Computed values

- Sr4BiNTe [I4mm]: r2SCAN+rVV10 (remark: without LO-TO splitting) top zone-centre optical mode 317 cm-1
- Al4CoZnO8 [No. 216]: r2SCAN+U (remark: without LO-TO splitting) top zone-centre optical mode 786 cm-1
- ordered Ba0.5Ca0.5Te2 [No. 125]: r2SCAN+rVV10 (remark: without LO-TO splitting) top zone-centre optical mode 195 cm-1
- NbOCl3 [No. 136]: r2SCAN+rVV10 (remark: has imaginary modes; without LO-TO splitting) top zone-centre optical mode 425 cm-1
- BaCo2(PO4)2·H2O [C2]: r2SCAN+U (remark: has imaginary modes; without LO-TO splitting) top zone-centre optical mode 3671 cm-1
- Ru2Y5O12 [No. 12]: DFT-r2SCAN (remark: without LO-TO splitting) top zone-centre optical mode 733 cm-1
- ordered CdTe0.5S0.5 [No. 115]: r2SCAN+rVV10 (remark: without LO-TO splitting) top zone-centre optical mode 239 cm-1
- MoTe2 [No. 187]: r2SCAN+rVV10 (remark: without LO-TO splitting) top zone-centre optical mode 293 cm-1; vs measured: MoTe2 (P63/mmc): highest zone-centre phonon 290 cm⁻¹ (micro-Raman)
- WNaKO2F4 [No. 129]: DFT-r2SCAN (remark: has imaginary modes; without LO-TO splitting) top zone-centre optical mode 943 cm-1; vs measured: WNaKO2F4 (alloy, P4/nmm): highest zone-centre phonon 991 cm⁻¹ (ATR infrared spectroscopy)
- AuMn3N [No. 221]: DFT-r2SCAN (remark: without LO-TO splitting) top zone-centre optical mode 600 cm-1
- tavorite VPO4F: r2SCAN+U (remark: without LO-TO splitting) top zone-centre optical mode 1152 cm-1
- NbCuO3 [No. 14]: DFT-r2SCAN (remark: without LO-TO splitting) top zone-centre optical mode 806 cm-1
- NiZnP2O7 [No. 14]: r2SCAN+U (remark: without LO-TO splitting) top zone-centre optical mode 1229 cm-1
- ZnSr3Sb2O9 [No. 164]: DFT-r2SCAN (remark: has imaginary modes; without LO-TO splitting) top zone-centre optical mode 796 cm-1
- Na2HPO4 [No. 14]: DFT-r2SCAN (remark: without LO-TO splitting) top zone-centre optical mode 2707 cm-1
- CuAu2F8 [P21/c]: DFT-r2SCAN (remark: without LO-TO splitting) top zone-centre optical mode 629 cm-1
- Rb2SeCl6 [No. 225]: r2SCAN+rVV10 (remark: without LO-TO splitting) top zone-centre optical mode 291 cm-1
- AgMn3H2As3O12 [No. 15]: r2SCAN+U (remark: without LO-TO splitting) top zone-centre optical mode 1935 cm-1
- SnCuHf [No. 186]: DFT-r2SCAN (remark: without LO-TO splitting) top zone-centre optical mode 208 cm-1
- PuLiCs2I6 [No. 12]: r2SCAN+rVV10 (remark: without LO-TO splitting) top zone-centre optical mode 269 cm-1
- FeAs2O6 [No. 12]: r2SCAN+U (remark: without LO-TO splitting) top zone-centre optical mode 744 cm-1
- KBS2 [No. 167]: DFT-r2SCAN (remark: without LO-TO splitting) top zone-centre optical mode 952 cm-1
- MoErSr2O6 [No. 14]: r2SCAN+U (remark: without LO-TO splitting) top zone-centre optical mode 790 cm-1
- SnGaAgSe4 [No. 82]: r2SCAN+rVV10 (remark: without LO-TO splitting) top zone-centre optical mode 248 cm-1